Sn3Se3S, neutral Sn vacancy (next to 1 S and 3 Se) in a sheet, 28-atom cell by DFT (r2SCAN) (remark: doubtful) → IP 5.06 eV
tetragonal MnCu4ZnAl2 in P4/mmm, substitutional mercury on the aluminum site (next to 8 Cu and 4 Mn), 1 in 8 by DFT (r2SCAN) (remark: doubtful: it relaxed to a cell whose proportions differ from the given one's by over 8%) → average DOS within approximately ±0.4 eV of the Fermi level 0.293 states/eV per atom, DOS spin polarization near E_F -15.01 %, total spin magnetic moment of the cell 16.24 μB, maximum spin magnetic moment on a single atom 3.956 μB
monoclinic In2HfCl2Br4(110) surface in C2/m, 11.7 Å film by MACE-MPA-0 (machine-learned potential) → surface energy σ 0.00 J/m^2
monoclinic InGa2Al2Sb5 in Cm, substitutional lead on the gallium site (site 1 of 2), 1 in 6 by DFT-LDA → calculated energy gap between occupied and unoccupied states 0.000 eV
MnFe3Co in Imm2, (010) surface, 5.2 Å film by DFT (r2SCAN) (remark: doubtful: it includes the strain energy of another functional's geometry) → surface energy σ 1.39 J/m^2
orthorhombic Ta2NbW3Mo6(001) surface in Immm, 13.4 Å film by hybrid DFT (HSE06) → electron work function 4.63 eV
orthorhombic La2PtAs(010) surface in Cmcm, 11.8 Å film by WC → average DOS within approximately ±0.2 eV of the Fermi level 0.588 states/eV per atom
D019 Ti3In in P6_3/mmc, substitutional germanium on the titanium site, 1 in 18 by OFR2 (remark: doubtful: it includes the strain energy of another functional's geometry) → substitution energy E_sub -0.24 eV
PdAuSn in I4mm, (110) surface, 10.0 Å film by r2SCAN+SOC → calculated band gap E_g 0.00 eV
Al2GeS in I-42d by PET-OMat-S (machine-learned potential) → incompressibility 61 GPa
orthorhombic BaMgF4(010) surface in Cmcm, 21.6 Å film by DFT (PBEsol) → calculated minimum vertical band gap 6.658 eV [measured: bulk BaMgF4 (Cmc21): optical gap 9.5 eV (absorption onset from transmission and excitation spectra)]
Y3N2 in R-3m, (11-20) surface, 6.9 Å film by hybrid DFT (HSE06) → calculated band gap E_g 0.00 eV